DFT results

According to PBE+D3(BJ), a sheet of PtSTe in P63mc (3 layers) (remark: doubtful) has a work function of 4.3 eV.

According to GGA-PBEsol, the (111) surface of L12 MnNi3 in Pm-3m (6.1 Å film) has a work function of 5.0 eV.

According to GGA-PBEsol, an isolated sheet of ZrHfS2TeSe (remark: doubtful) has a work function of 5.2 eV.

At the rev-vdW-DF2 level, an isolated sheet of 4Hc-tantalum diselenide (3-layer) shows a work function of 5.6 eV. Experimentally, TaSe2 (P63/mmc) has a work function of 5.5 eV (film, 4 layers, in-situ ultraviolet photoemission).